Compound, Space group, System, Theory, Remark, Result, expt.
NaLaIn2Cl6, R3, -, optB88-vdW, -, computed smallest direct gap 3.389 eV, -
KRbLaYTe4, "P2/m, no. 10", -0.8% biaxial strain parallel to (001), SOGGA, -, computed smallest direct gap 1.202 eV, -
HgBeZn2S2Se2, "P2, no. 3", "[001], [010] shear strain component = +1.5%", evGW@r2SCAN, -, computed smallest direct gap 2.427 eV, -
HfTiSe6, Pm, -, DFT (LDA), doubtful: the gap is so narrow that the bands may be crossed or inverted, computed smallest direct gap 0.198 eV, -
Ga5C3N, "P63mc, no. 186", -, evGW0@r2SCAN, -, computed smallest direct gap 1.359 eV, -
W2OF8, "C2/m, no. 12", +2.4% biaxial strain parallel to (001), HISS, -, computed smallest direct gap 1.747 eV, -
ordered BCl1.5I1.5, "Pm, no. 6", under 4.5 GPa, HSE06+D3, -, computed smallest direct gap 3.573 eV, -
Rb2AgNbO4, "I-42m, no. 121", in the Rb2KNbO4 lattice, DFT-r2SCAN, -, computed smallest direct gap 2.472 eV, -
rhombohedral KNbO3, "R3m, no. 160", -, AM05, -, computed smallest direct gap 3.187 eV, -
Pb4GeSe2Te3, "R3m, no. 160", in the Pb4SnSe2Te3 lattice, DFT-r2SCAN, -, computed smallest direct gap 1.033 eV, -
chalcopyrite-type ZnSnSb2, -, -, PBE0, -, computed smallest direct gap 1.015 eV, band gap = 0.4 eV (chalcopyrite)
Sr2CdSe2F2, P-4m2, -, DFT-PBEsol, -, computed smallest direct gap 1.897 eV, -
ordered Cd0.6Mg0.4S0.2Se0.8, "R3m, no. 160", -, vdW-DF3-opt1, -, computed smallest direct gap 0.885 eV, -
Li2AlO2F, "P-3m1, no. 164", -, DSH, -, computed smallest direct gap 11.00 eV, -
Sn4CdSTe4, "R3m, no. 160", in the Pb4CdSTe4 lattice, DFT-r2SCAN, "doubtful: the cells may differ in a second way, such as a distortion that only some of them made, so their differences needn't come from the stated change", computed smallest direct gap 0.733 eV, -
ordered Mg2Si0.5Sn0.5, "P4/mmm, no. 123", -, DFT-HSE06, -, computed smallest direct gap 0.393 eV, -
Sr2AuP, "Fm-3m, no. 225", -, DFT-HSE06, -, computed smallest direct gap 1.321 eV, -
KNaSiF6, "P312, no. 149", -, DD-PBE0, -, computed smallest direct gap 14.15 eV, -
Mg2Zn3S3Te2, R3m, -, DFT-r2SCAN, -, computed smallest direct gap 0.776 eV, -
LiSrSb, "P-6m2, no. 187", -, DFT-HSE06, -, computed smallest direct gap 1.562 eV, -
NaAsS2, "R-3m, no. 166", in the NaAsSe2 lattice, vdW-DF-cx, -, computed smallest direct gap 1.476 eV, unstrained NaAsS2 (P21/c): band gap = 2.23 eV
ordered Mg0.5Cd0.5SiAs2, "I-4, no. 82", -, DFT-HSE06, -, computed smallest direct gap 1.929 eV, -
HfSn2GeO8, "Cmm2, no. 35", -, r2SCAN+D3(BJ), -, computed smallest direct gap 2.650 eV, -
Cd2Hg5Te7, "R3m, no. 160", -, DFT-HSE06, -, computed smallest direct gap 0.232 eV, -
MgPdO3, R-3, -, DFT-HSE06, -, computed smallest direct gap 3.546 eV, -
ordered ZrS0.5Se0.5Te, "R3m, no. 160", -, DFT-HSE06, -, computed smallest direct gap 1.254 eV; hole mass (harmonic mean over directions) 0.582 m_e, -
BaAg2S2, "P-3m1, no. 164", -, DFT-HSE06, -, computed smallest direct gap 2.064 eV, -
cubic Sr2Si, -, -0.8% biaxial strain parallel to (001), rSCAN, -, computed smallest direct gap 0.415 eV, -
CsLi2Cl2I, "P21/m, no. 11", -, DD-RSH-CAM, -, computed smallest direct gap 7.774 eV, -
half-Heusler HfPtGe, -, +3.6% uniaxial strain parallel to [001], optB88-vdW, -, computed smallest direct gap 0.773 eV, -
Cs2TlInCl4, P2/m, -, DFT-r2SCAN, -, computed smallest direct gap 3.305 eV, -
wurtzite BeO, "P63mc, no. 186", "+1.5% biaxial strain in (11-20), no Poisson relaxation", PBE0, -, computed smallest direct gap 9.933 eV, "unstrained BeO (wurtzite, P63mc): band gap = 10.6 eV"